When orthorhombic NiPtGe₂ [Pmc2₁] (ε_biax = +3.6% in the (001) plane) is calculated with DFT-PBEsol, the density of states within about 0.2 eV of the Fermi level is 0.383 states/eV per atom and the mean in-plane stress, positive in tension is 4.587 GPa. We ran DFT-PBE on trigonal SrGeMoO₆ [P312] (-2.25% equibiaxial strain in (112̄0), other strain components zero) and found that its energy relative to the unstrained cell is 10.16 meV/atom and its mean in-plane stress, positive in tension is -5.249 GPa. We ran rev-vdW-DF2 on trigonal PbSi₅C₅Sn [P3m1] (under an applied pressure of 1 GPa) and found that its volume is 13.5 Å³/atom. We ran HSE06@PBE on monoclinic zirconium molybdate [C2/c] (ε_biax = +3% in the (010) plane) and found that its calculated smallest direct gap is 4.605 eV. When LaIr3 [R-3m] (+1.6% biaxial strain in the (0001) plane) is calculated with DFT-PBEsol, the volume is 18.5 Å³/atom. When nisbite (nickel diantimonide) (ε_biax = -2.4% in the (001) plane) is calculated with DFT-PBEsol, the density of states within about 0.2 eV of the Fermi level is 0.404 states/eV per atom. When InLiO [P4/mmm] (-1.6% biaxial strain in the (110) plane) is calculated with DFT (LDA) (remark: without LO-TO splitting), the highest zone-center phonon is 398 cm-1. We ran SevenNet-l3i5+D3(BJ) (machine-learned potential) on ilmenite cadmium metastannate and found that its volume is 13.3 Å³/atom. When hexagonal InHgSSe [P6̄m2] is calculated with PBE+D3(BJ), the formation energy is -0.24 eV/atom. We ran PBE+D3 on trigonal ordered AlP₀.₅As₀.₅ [P3m1] and found that its hole mass (harmonic mean over directions) is 0.350 m_e. Experimentally, NbN (Fm-3m) has a volume of 10.52 Å³/atom (diffraction). When NbN [Fm-3m] is calculated with PW91, the volume is 11.1 Å³/atom. When monoclinic Si₃Ge₈C [Pm] is calculated with DFT (LDA), the formation energy is 0.20 eV/atom. We ran LAK on monoclinic MoTiZr₂Si₈ [P2] and found that its calculated band gap is 0.00 eV. When trigonal VTiHfN₃ [P3̄m1] (P3̄m1 site ordering, fraction of unlike pairs = 0%) is calculated with DFT-PBEsol, the volume is 9.7 Å³/atom. When a sheet of Ni₂FeCl₆ is calculated with DFT-PBEsol, the mean distance to the nearest neighbour is 2.370 Å, the height between the outermost atoms is 2.748 Å, the lattice constant a is 3.424 Å, the lattice constant b is 17.90 Å and the mean distance from the Fe site to its 6 nearest neighbours is 2.423 Å. When trigonal Ta₅HfC₆ [P3̄m1] (+1.2% strain applied along the [0001] axis) is calculated with DFT-PBEsol, the lattice constant a is 3.150 Å, the lattice constant c is 15.66 Å, the density is 14.26 g/cm³, the mean distance to the nearest neighbour is 2.231 Å, the shortest distance from C to its first shell of neighbours is 2.224 Å and the longest distance from C to its first shell of neighbours is 2.283 Å. We ran DFT-PBEsol on Li2TaNbO6 [Pmm2] (remark: doubtful) and found that its electron effective mass is 0.47 m_e. When monoclinic MnCdTe₂ [Cm] (-0.75% strain applied along the [010] axis) is calculated with PET-OMat-S (machine-learned potential), the volume is 34.0 Å³/atom. When trigonal Al₂InN₃ [P3m1] is calculated with DFT (r2SCAN), the calculated band gap is 1.70 eV. When tetragonal ordered GeSe₀.₅Te₀.₅ [P4/mmm] (under an applied pressure of 0.5 GPa) is calculated with DFT (r2SCAN), the lowest optical phonon at the zone centre (negative if imaginary) is -125.3 cm⁻¹. We ran DFT-PBEsol on monoclinic NbTi₂MoN₄ [P2/m] and found that its mean distance from the Mo site to its 6 nearest neighbours is 2.180 Å. We ran PET-OMat-S (machine-learned potential) on PbSi5N8 [I-4] and found that its lowest optical phonon at the zone centre (negative if imaginary) is 126.0 cm⁻¹. We ran PET-OMat-S (machine-learned potential) on Pt2Ga [P-62m] and found that its formation energy is -0.46 eV/atom. We ran PET-OMat-S (machine-learned potential) on trigonal ordered Mg₀.₅Cd₀.₅CaO₂ [P3m1] and found that its volume is 15.4 Å³/atom.